Calculated properties

ordered Cd$_{0.8}$Mg$_{0.2}$Se (space group R$\bar{3}$m) was studied in SevenNet-l3i5 (machine-learned potential), where its lowest zone-center optical phonon frequency (negative if imaginary) equals 35.51 cm-1.

Within HSE06 hybrid DFT, SnGe4Se6 (space group C2/m) is found to have a ΔH$_{mix}$ relative to Sn$_{5}$Se$_{6}$ (C2/m) and Ge$_{5}$Se$_{6}$ (C2/m) of -26.98 meV per atom.

Within DFT-LDA, BaTiN2 (space group P4/nmm, no. 129) (at the lattice parameters of BaHfN2) is found to have a calculated E$_{g}$^dir of 0.882 eV.

InAl$_{4}$N$_{2}$As$_{3}$ (space group I$\bar{4}$m2) (keeping the GaAl$_{4}$N$_{2}$As$_{3}$ lattice) was studied in rVV10, where its electronic density of states near the Fermi level (within about 0.2 eV) equals 0.122 states/eV per atom.

Within MACE-MPA-0 (machine-learned potential), AgZnGaSe3 (space group Cm) is found to have a formation energy from the elements of -0.54 eV atom⁻¹.

NaRuF6 (space group R-3, no. 148) (-1% (0001) biaxial strain) was studied in HSE06 hybrid DFT (remark: doubtful: it relaxed to a cell whose proportions differ from the given one's by over 8%; without LO-TO splitting), where its highest-frequency Γ mode without LO–TO splitting equals 687 cm-1.

Within DFT (PBEsol), Mo2Ru3Ni (space group P3m1) is found to have a volume per atom of 13.6 Å³ per atom.

hexagonal erbium disilicide was studied in PBEsol+SOC (remark: not the ground state), where its electronic density of states near the Fermi level (within about 0.2 eV) equals 2.412 states/eV per atom, its largest on-site spin moment equals 2.237 μB and its largest magnitude of the atomic orbital moment μ$_{L}$ equals 3.287 μB.

Within r2SCAN meta-GGA, TaRhP (space group P$\bar{6}$2m) is found to have a lattice constant a of 6.238 Å, a unit-cell edge length c of 3.791 Å, a ρ$_{calc}$ of 12.27 g cm⁻³ and an average nearest-neighbor distance ⟨d$_{NN}$⟩ of 2.395 Å.

MgScNO (space group P4/mmm) (+2.4% uniaxial strain along [001]) was studied in PBEsol on HSE06 bands + SOC, where its average electron mobility perpendicular to the stress at 300 K equals 700.2 cm2/V·s, its Tr(μ$_{h}$)/3 at T = 300 K equals 306.3 cm2/V·s and its average μ$_{h}$ normal to the stress axis at 300 K equals 444.0 cm2/V·s.

Within HSE06 hybrid DFT, stannite Cu2CdSnS4 (space group I-42m) (+3.6% uniaxial strain along [100]) is found to have a calculated E$_{g}$^dir of 1.128 eV, a strain-induced change in total energy of 3.840 meV per atom and an axial stress under uniaxial loading (tensile positive) of 1.658 GPa. When unstrained Cu2CdSnS4 (I-42m) is measured, the band gap is 1.37 eV.

Ir$_{3}$NiSi$_{2}$ (space group P$\bar{4}$m2) was studied in HSE06 hybrid DFT, where its volume per atom equals 14.0 Å³ per atom.

Within DFT-LDA, ScRuNiIn (space group F$\bar{4}$3m) is found to have a formation energy from the elements of -0.40 eV atom⁻¹.

Ba$_{4}$CoCuO$_{6}$ (space group C2/m) was studied in HISS, where its calculated band-gap energy equals 3.24 eV.

Within PBEsol+D3(BJ), Ca$_{2}$SnF$_{8}$ (space group C2/m) is found to have a calculated band-gap energy of 4.59 eV.

Ba8NiPt3 (space group R-3m) was studied in DFT (PBEsol), where its C$_{33}$ equals 15.49 GPa, its C$_{44}$ equals 4.70 GPa, its Γ-point frequency of the computational cell's topmost phonon branch equals 109.5 cm-1, its ΔH$_{mix}$ relative to Ba$_{2}$Pt (R$\bar{3}$m) and Ba$_{2}$Ni (R$\bar{3}$m) equals 2.679 meV per atom, its Poisson's ratio (Voigt–Reuss–Hill average) equals 0.295 and its longitudinal sound speed in the polycrystalline material equals 2.054 km/s.

Sn$_{2}$TeSe$_{4}$S$_{2}$ (space group C2) was studied in r2SCAN+rVV10, where its formation energy from the elements equals -0.32 eV atom⁻¹.

TiGaB (space group P$\bar{6}$m2) (-0.5% (0001) biaxial strain) was studied in HSE06 hybrid DFT, where its volume per atom equals 12.0 Å³ per atom.

HgCd$_{3}$Se$_{2}$Te$_{2}$ (space group Amm2) was studied in DFT (PBEsol), where its compression modulus equals 46 GPa.

Within DFT (PBEsol), Zn$_{3}$InAlS$_{6}$ (space group R3) is found to have a formation energy from the elements of -0.81 eV atom⁻¹.

Within DFT (PBEsol), SrZn$_{2}$GaSn (space group Imm2) is found to have a ρ$_{calc}$ of 6.306 g cm⁻³, an average nearest-neighbor distance ⟨d$_{NN}$⟩ of 2.712 Å, a lattice constant a of 4.317 Å, a unit-cell edge length b of 4.394 Å, a unit-cell edge length c of 11.29 Å and a mean distance between the Zn site and its first-shell neighbors of 2.790 Å.

Within DFT (PBEsol), KIrSe$_{2}$ (space group R3m) is found to have a volume per atom of 22.5 Å³ per atom.

V$_{6}$WSn (space group Pm$\bar{3}$) was studied in r2SCAN meta-GGA, where its calculated band-gap energy equals 0.00 eV.

Cd$_{2}$PAt (space group I$\bar{4}$2d) was studied in r2SCAN meta-GGA, where its conduction-band effective mass equals 0.10 m0.

MoCu2Al (space group P4mm) was studied in r2SCAN meta-GGA, where its phonon resistivity ρ$_{ph}$ perpendicular to c at T = 300 K equals 13.71 micro-ohm cm, its phonon contribution to the c-axis resistivity at 300 K equals 20.09 micro-ohm cm, its electron-phonon coupling strength λ equals 0.411 and its electron mean free path (EMFP) at 300 K equals 9.097 nm.

SrPbHf$_{2}$S$_{4}$O$_{2}$ (space group Imm2) was studied in DD-r2SCANH, where its calculated band-gap energy equals 2.45 eV.

Within r2SCAN meta-GGA, alpha-silver gallium oxide (space group R$\bar{3}$m) ([1$\bar{1}$00], [11$\bar{2}$0] shear strain component = +6.75%) is found to have a strain-induced change in total energy of 14.27 meV per atom and a σ$_{shear}$ of 5.587 GPa.

moissanite-6H (silicon carbide) (+1% (11$\bar{2}$0) biaxial strain) was studied in SevenNet-0 (machine-learned potential), where its volume per atom equals 10.6 Å³ per atom. When unstrained SiC (6-layer polytype, P63mc) is measured, the volume is 10.36 Å³/atom (diffraction).

Within DFT (PBEsol), Nb$_{5}$Hf (space group C2/m) (keeping the Nb$_{5}$V lattice) (remark: without LO-TO splitting) is found to have a highest-frequency Γ mode without LO–TO splitting of 220 cm-1.

CuAg (space group P4/nmm) was studied in HSE06 hybrid DFT (remark: doubtful: the k-mesh, or the interpolation on it, may be too coarse), where its electronic density of states near the Fermi level (within about 0.2 eV) equals 0.224 states/eV per atom and its Fermi velocity averaged over the Fermi surface equals 12.17 10⁵ m/s.

Mg$_{2}$Ge$_{2}$PBi$_{3}$ (space group C2) ([001], [010] shear strain component = +4.5%) was studied in M11 (remark: doubtful), where its calculated E$_{g}$^dir equals 3.823 eV.

Li$_{5}$AgCu$_{4}$ (space group Cmmm) (uniaxial strain ∥ [100]: -0.75%) was studied in HSE12, where its electronic density of states near the Fermi level (within about 0.2 eV) equals 0.249 states/eV per atom, its strain-induced change in total energy equals 0.168 meV per atom and its axial stress under uniaxial loading (tensile positive) equals -0.530 GPa.